Calculated properties

With PBEsol, we obtain for half-Heusler LiZnP (+2% (001) biaxial strain) (remark: doubtful: the result may have an error that comes from the set-up or the analysis) an effective mass of electrons of 0.33 m_e. Calculations on HfZrTa2O8 in Pm with SevenNet-0 (machine-learned potential) (remark: without LO-TO splitting) yield a highest-frequency Γ mode without LO–TO splitting of 536 cm⁻¹. With vdW-DF-cx, we obtain for theta-CuGa2 (-2.25% (001) biaxial strain) a volume of 15.0 Å3/atom. Measurements on unstrained CuGa2 (P4/mmm) find a volume of 15.59 Å³/atom (diffraction). With LDA, we obtain for Sn2S3Se in Cm (at 3 GPa) a directional harmonic mean hole mass ⟨1/mh*⟩⁻¹ of 0.945 m_e. With PBEsol, we obtain for MnCoSi in Pnma a cell parameter a of 5.612 Å, a b lattice parameter of 3.601 Å, a unit-cell parameter c of 6.780 Å, a D_calc of 6.882 g/cc and a mean nearest-neighbour distance of 2.309 Å. When it is measured, a = 5.863, b = 3.689, c = 6.859 Å (polycrystal, 295 K, X-ray diffraction, on the paper's own axes). With LDA, we obtain for Al4Se3S in P3m1 a theoretical bandgap of 1.09 eV. Calculations on ScInN2 in R-3m (-1% (10-10) biaxial strain) with MACE-MPA-0 (machine-learned potential) (remark: without LO-TO splitting) yield a highest-frequency Γ mode without LO–TO splitting of 505 cm⁻¹. With r2SCAN+D3(BJ), we obtain for tetragonal AgI (+3% (001) biaxial strain) a volume of 31.6 Å3/atom. In the lab, unstrained AgI (P6mm) shows a volume of 34.45 Å³/atom (diffraction). Calculations on WCoGe in P-62m (ferromagnetic (0001) planes stacked antiferromagnetically) with r2SCAN yield an average DOS within approximately ±0.4 eV of the Fermi level of 0.939 states/eV per atom and a highest spin magnetic moment among all atomic sites of 1.205 μ_B. With PET-OMAD-S (machine-learned potential), we obtain for GaAs (remark: without LO-TO splitting) a highest-frequency Γ mode without LO–TO splitting of 255 cm⁻¹. Experiment gives it a highest zone-centre phonon of 268.2 cm⁻¹ (far-infrared ellipsometry). With PET-MAD-S 1.6 (machine-learned potential), we obtain for OsO3 in Pm-3m a volume of 13.0 Å3/atom. With PBE, we obtain for In2PAs in P3m1 (remark: doubtful: the gap is so narrow that the bands may be inverted) an effective mass of electrons of 0.02 m_e. Calculations on Pd2Cu in Cmcm (at 8 GPa) with vdW-DF-C09 yield a volume of 13.1 Å3/atom. With PBE+U, we obtain for RbKCoF5 in C2/m a highest spin magnetic moment among all atomic sites of 3.230 μ_B. With r2SCAN, we obtain for TiLi2Al in Fm-3m an average DOS within approximately ±0.2 eV of the Fermi level of 0.557 states/eV per atom and an average Fermi velocity of 3.499 10⁵ m/s. Calculations on 1T-TiSe2 (at 1.5 GPa) with optB88-vdW yield an average DOS within approximately ±0.2 eV of the Fermi level of 0.272 states/eV per atom and an average Fermi velocity of 3.463 10⁵ m/s.